Simulation summary

Crystal; Space group; Case; Functional; Remark; Atomic volume [Å³ per atom]; expt.
In4N3As; P3m1, #156; -1.2% uniaxial strain along [0001]; SOGGA; -; 17.8; -
Zn4Pt3Rh; P4/mmm, #123; -; PBEsol; -; 13.7; -
Al2AgTi; P4/mmm, #123; -; PET-OMAD-S (machine-learned potential); -; 15.8; -
α-NSe; -; at 1 GPa; rVV10; -; 17.7; -
SnCdSiO5; C2/c, #15; at 4 GPa; MACE-MPA-0 (machine-learned potential); -; 12.2; -
Nb3N2; R-3c, #167; -; PBEsol; -; 12.2; -
GaAlNa2Se4; I-42m, #121; -; r2SCAN+SOC; -; 23.1; -
Zr2Si2TeSe; P4mm; +2% biaxial strain in the (110) plane; mBEEF; doubtful: it relaxed to a cell whose proportions differ from the given one's by over 8%; 23.6; -
β-Y2Si2O7; C2/m; +1.5% biaxial strain in the (100) plane; PBEsol; -; 13.2; unstrained Y2Si2O7 (C2/m): volume = 12.91 Å³/atom (100 K, diffraction)
La2O3; C2/m; -; r²SCAN; -; 16.4; La2O3 (Ia-3): volume = 18.62 Å³/atom (diffraction)
ordered Hf0.75Zr0.25C; Pmmm, #47; -; PET-OMAD-S (machine-learned potential); -; 12.4; -
SnPb3SeTe3; P4/mmm, #123; -; r²SCAN; -; 32.9; -
GaAlZnSe3Te; P1, #1; -; r²SCAN; -; 25.9; -
AgGaTe2; I-42d; -0.75% uniaxial strain along [110]; PBEsol; -; 29.8; unstrained AgGaTe2 (I-42d): volume = 29.51 Å³/atom (diffraction)
Ti6MoWCo4; I4/mmm; -; optB88-vdW; -; 14.0; -
Li; Im-3m, #229; -1.2% uniaxial strain along [001]; HSE06; -; 20.8; unstrained Li (Im-3m): volume = 21.61 Å³/atom (293 K, diffraction)
CdPb3S4; R3m; at 0.5 GPa; HSE06; -; 31.9; -
AlGa3AsSb3; P3m1, #156; -1% uniaxial strain along [11-20]; PBEsol; -; 27.1; -
ilmenite-type SnMgO3; R-3, #148; -; BLYP; -; 12.3; -
InNaK2F6; I4/m, #87; -; HSE06; -; 15.9; -
Zr2N2Se; P6_3/mmc, #194; at 12 GPa; SevenNet-0 (machine-learned potential); -; 14.7; -
ordered GaAs0.5P0.5; Cm, #8; -; GFN1-xTB (tight binding); -; 23.2; -
β-SrCN2; -; at 6 GPa; TPSS; -; 16.0; SrCN2 (R-3m) at ambient pressure: volume = 17.12 Å³/atom (293 K, diffraction)
LiMn2IO6; R3; -; PBEsol; -; 11.0; -